{"formula": "WCo5", "sg": "Cmmm", "xc": "vdW-DF-cx", "DOS near EF (about ±0.2 eV) [states/eV per atom]": 1.263, "DOS spin polarization near EF [%]": -28.96, "maximum site-projected spin moment [μ_B]": 1.171}
{"formula": "BiTlF6", "sg": "No. 225", "case": "+1.2% uniaxial strain along [001]", "xc": "HLE17", "calculated min. direct gap [eV]": 3.665}
{"formula": "ScN", "sg": "No. 136", "measured": "ScN (rock-salt, Fm-3m): smallest direct gap 2.1 eV", "xc": "hybrid DFT (HSE06)", "calculated min. direct gap [eV]": 3.425, "direction-averaged hole mass mh (harmonic mean) [m0]": 1.861}
{"formula": "BaLaAgS3", "sg": "Cmcm", "xc": "WC", "atomic volume [Å³ per atom]": 25.4}
{"formula": "B8 MgTe", "measured": "MgTe (F-43m): band gap 3.5 eV (quoted in the Experimental column of Table 1)", "xc": "TASK", "calculated min. direct gap [eV]": 4.298}
{"formula": "BaVCl6", "sg": "No. 148", "xc": "DFT (r2SCAN)", "maximum site-projected spin moment [μ_B]": 1.026}
{"formula": "Cs2Sr2PAs", "sg": "No. 99", "case": "-1.5% biaxial strain in the (001) plane", "xc": "hybrid DFT (HSE06)", "calculated min. direct gap [eV]": 1.954, "elastic strain energy [meV atom⁻¹]": 2.356, "mean in-plane stress σ∥ (positive = tensile) [GPa]": -0.541}
{"formula": "Ga6As3P2Sb", "sg": "Cm", "case": "+2% uniaxial strain along [001]", "xc": "LC-ωPBE", "strong-absorption onset (α = 10 μm⁻¹) [eV]": 5.721, "reflectivity at 589 nm [%]": 20.23, "index of refraction at 589 nm": 2.635, "imaginary refractive index (589 nm)": 0.000, "index of refraction at 193 nm": 4.180, "imaginary refractive index (193 nm)": 0.939}
{"formula": "C6H12N2PdS4", "sg": "No. 2", "case": "at 4.5 GPa", "xc": "HSE06+D3", "calculated band-gap energy [eV]": 3.18}
{"formula": "C6H6Cl6FeO9Ru2", "sg": "P-1", "xc": "hybrid DFT (HSE06)", "calculated band-gap energy [eV]": 3.22}
{"formula": "Au2InBi2", "sg": "P21/m", "case": "-1.6% biaxial strain in the (100) plane", "xc": "SevenNet-0 (machine-learned potential)", "remark": "doubtful: it relaxed to a cell whose proportions differ from the given one's by over 8%", "atomic volume [Å³ per atom]": 26.6}
{"formula": "Sc3In", "sg": "Pm-3m", "xc": "SevenNet-0 (machine-learned potential)", "G_Hill [GPa]": 12.43, "Young's modulus E in the Hill approximation [GPa]": 35.05, "C11 [GPa]": 76.68, "C12 [GPa]": 58.80, "C44 [GPa]": 15.50, "polycrystalline Poisson's ratio ν (Hill average)": 0.410}
{"formula": "Ag3PTe4", "sg": "No. 215", "xc": "DFT-LDA", "DOS near EF (about ±0.2 eV) [states/eV per atom]": 0.512}
{"formula": "InGa2Al2P5", "sg": "No. 20", "xc": "DFT (r2SCAN)", "atomic volume [Å³ per atom]": 21.3}
{"formula": "Mn2Fe5Pt3", "sg": "No. 10", "case": "on the lattice of Mn2Fe5Ni3", "xc": "PBEsol+SOC", "remark": "doubtful", "calculated band-gap energy [eV]": 0.00}
{"formula": "VCoSi", "sg": "No. 62", "case": "+1% biaxial strain in the (010) plane", "measured": "unstrained VCoSi (Pnma): volume 12.23 Å³/atom (293 K, diffraction)", "xc": "MACE-MPA-0 (machine-learned potential)", "atomic volume [Å³ per atom]": 12.1}
{"formula": "Rb2MnBr4", "sg": "No. 139", "xc": "DFT-LDA", "remark": "not the ground state", "maximum site-projected spin moment [μ_B]": 4.285}
{"formula": "Ti4FeRh", "sg": "No. 123", "case": "-1% uniaxial strain along [110]", "xc": "DFT (r2SCAN)", "DOS near EF (about ±0.2 eV) [states/eV per atom]": 0.749, "elastic strain energy [meV atom⁻¹]": 1.026, "uniaxial tensile stress (negative in compression) [GPa]": -1.844}
{"formula": "Sc2MnAgC", "sg": "No. 123", "case": "+1.5% shear strain between [001] and [110]", "xc": "DFT (PBEsol)", "reflectivity at 589 nm [%]": 38.43, "index of refraction at 589 nm": 2.362, "imaginary refractive index (589 nm)": 2.010, "index of refraction at 193 nm": 1.471, "imaginary refractive index (193 nm)": 1.881}
{"formula": "Zr2VSb", "sg": "No. 123", "xc": "SOGGA", "atomic volume [Å³ per atom]": 19.3}
{"formula": "Tl2Te5", "sg": "No. 12", "xc": "DFT (PBEsol)", "DOS near EF (about ±0.2 eV) [states/eV per atom]": 0.362}
{"formula": "VMoNi12In2", "sg": "No. 139", "xc": "DFT (r2SCAN)", "ΔEf [eV atom⁻¹]": -0.11}
{"formula": "Ta2SnO6", "sg": "No. 15", "xc": "GLLB-SC", "remark": "doubtful", "average electron effective mass [m0]": 1.74}
{"formula": "Pb2CdSnTe4", "sg": "No. 44", "xc": "hybrid DFT (HSE06)", "remark": "doubtful: the gap is so narrow that the bands may be crossed or inverted", "calculated band-gap energy [eV]": 0.10}
{"formula": "ordered Mg0.4Cd0.6S", "sg": "No. 119", "xc": "hybrid DFT (HSE06)", "ΔEf [eV atom⁻¹]": -1.06}
{"formula": "KHBr2", "sg": "No. 140", "case": "+4.5% shear strain between [001] and [100]", "xc": "evGW0@r²SCAN", "calculated min. direct gap [eV]": 7.288}
{"formula": "Ga3Al4As4Sb3", "sg": "No. 160", "xc": "DFT (r2SCAN)", "direction-averaged hole mass mh (harmonic mean) [m0]": 0.168}
{"formula": "TiCoPtAl", "sg": "No. 216", "xc": "PET-OMat-S (machine-learned potential)", "longitudinal sound velocity vl (polycrystalline) [km s⁻¹]": 5.210, "polycrystalline transverse sound velocity [km s⁻¹]": 2.643, "elastic Debye temperature θD [K]": 364.7}
{"formula": "C5H4F2OS2", "sg": "No. 15", "case": "+1% biaxial strain in the (100) plane", "xc": "r²SCAN+D3(BJ)", "elastic strain energy [meV atom⁻¹]": 0.217, "mean in-plane stress σ∥ (positive = tensile) [GPa]": 0.262}
{"formula": "C12H12N2Te2", "sg": "No. 2", "case": "at 1 GPa", "xc": "r²SCAN0", "calculated band-gap energy [eV]": 2.87}
{"formula": "Mg6MnO8", "sg": "Fm-3m", "case": "+1% uniaxial strain along [001]", "xc": "PBE0-1/3", "maximum site-projected spin moment [μ_B]": 3.045}
{"formula": "CaInAsS", "sg": "No. 160", "xc": "DFT (PBEsol)", "average electron effective mass [m0]": 0.06}